GFN1-xTB (tight binding) run on Ga5AlN6 [Cm] finished: K0 = 98 GPa
PBE+D3(BJ) run on 2H-SnS2 [No. 164], -2.4% biaxial strain in the (0001) plane, other dimensions held (remark: without LO-TO splitting) finished: highest-frequency Γ mode without LO–TO splitting = 352 cm-1; vs measured: unstrained SnS2 (P-3m1): highest zone-centre phonon 339 cm⁻¹ (single crystal, room-temperature far-infrared reflectivity)
PBEsol run on wurtzite ZnS finished: lowest zone-center optical phonon frequency (negative if imaginary) = 69.06 cm-1, mean clamped-ion dielectric constant = 5.991, mean long-wavelength refractive index = 2.448, birefringence (ne − no) = 0.026; vs measured: ZnS (phase not stated): electronic permittivity 5; ZnS (wurtzite, P63mc): size of the birefringence 0.004 (single crystal, at 1400 nm); ZnS (β, F-43m): refractive index 2.4
PET-MAD-S 1.6 (machine-learned potential) run on ψ-Au3In2, -2.4% biaxial strain in the (0001) plane finished: volume per atom = 20.9 Å³ per atom
PBE run on chromium iron boride (CrFeB) [No. 69], on the lattice of MoFeB finished: ⟨dNN⟩ = 2.278 Å, average of the 15 shortest interatomic distances from the Cr site = 2.655 Å
PBEsol run on IrNiGe2 [Pmn21], +1% biaxial strain in the (001) plane finished: volume per atom = 14.5 Å³ per atom
Stillinger-Weber (force field) run on cadmium zinc sulfide (CdZnS2) [No. 115], +1% uniaxial strain along [110] finished: E(ε) − E(0) = 0.522 meV/atom, uniaxial tensile stress (negative in compression) = 0.760 GPa
MACE-MPA-0 (machine-learned potential) run on Ba2CaTi3O9 [P4/mmm] finished: volume per atom = 12.7 Å³ per atom
r²SCAN run on ZrNF [No. 216] finished: enthalpy of formation = -2.66 eV atom⁻¹
PBEsol run on magnesium aluminum nitride (Mg3Al2N4) [No. 15], -2.25% biaxial strain in the (010) plane, other dimensions held finished: static k value = 13.8
LDA run on PtFe2 [C2/m] finished: density of states within about 0.2 eV of the Fermi energy = 0.962 states/eV per atom, DOS spin polarization near EF = -43.72 %, largest local magnetic moment (spin contribution) = 2.687 Bohr magnetons
PBE run on niobium titanium oxide (NbTi3O8) [No. 12], -2.4% uniaxial strain along [100] (remark: doubtful) finished: density of states within about 0.4 eV of the Fermi energy = 0.357 states/eV per atom, DOS spin polarization near EF = 24.61 %
r²SCAN run on rhombohedral BiFeO3, +0.75% biaxial strain in the (0001) plane finished: net magnetic moment μ = 0.00 Bohr magnetons per atom; vs measured: BiFeO3 (perovskite): saturation moment per atom 0.01 μB (in a saturating field, 5 K, weak ferromagnetism of canted antiferromagnet, epitaxial film, SQUID magnetometry)
PET-OMat-S (machine-learned potential) run on manganese cobalt nickel nitride (Mn3Co3Ni2N2) [No. 47] finished: volume per atom = 10.7 Å³ per atom
PBE run on Ge5SnN8 [Pm] finished: calculated direct band gap = 1.259 eV
PBE run on L10 FePd [No. 123] finished: lowest zone-center optical phonon frequency (negative if imaginary) = 173.4 cm-1
r²SCAN run on B2 ZnAu finished: volume per atom = 15.6 Å³ per atom; vs measured: volume 16.23 Å³/atom (diffraction)
PBE run on palladium chromium oxide (PdCrO2) [No. 12], +3% uniaxial strain along [010] finished: calculated band gap = 0.00 eV; vs measured: unstrained PdCrO2 (R-3m): band gap 0 eV (a metal, no gap)
HSE06@PBE run on mercury chloride (HgCl) [No. 139] finished: calculated band gap = 3.26 eV; vs measured: band gap 3.5 eV
HSE06@PBE run on Cd3Be3S5Se [No. 156] finished: calculated direct band gap = 2.605 eV
SevenNet-0 (machine-learned potential) run on scandium molybdenum aluminum carbide (Sc2Mo4Al3C3) [No. 63], +0.8% biaxial strain in the (001) plane finished: volume per atom = 14.5 Å³ per atom
LDA run on PdCo2 intermetallic [No. 12] (remark: doubtful: it includes the strain energy of another functional's geometry) finished: enthalpy of formation = 0.17 eV atom⁻¹
PBEsol run on CsTiICl2 [P4/mmm], -2.25% uniaxial strain along [100] finished: c-axis lattice parameter = 5.696 Å, crystal density = 4.321 g/cc, ⟨dNN⟩ = 2.791 Å, min. Ti–1NN distance = 2.478 Å, largest Ti–ligand distance in the first coordination shell = 2.848 Å, mean strain normal to the load axis = 0.905 %
rigid-ion Morse (force field) run on magnesium zinc oxide (Mg5Zn2O7) [No. 12] finished: Hill shear modulus = 104.2 GPa, Young's modulus (Voigt–Reuss–Hill average) = 260.5 GPa, ν (Hill average) = 0.251, longitudinal sound velocity vl (polycrystalline) = 8.247 km/s, shear sound speed (polycrystalline) = 4.758 km/s, Debye temperature ΘD from the average sound velocity = 745.5 K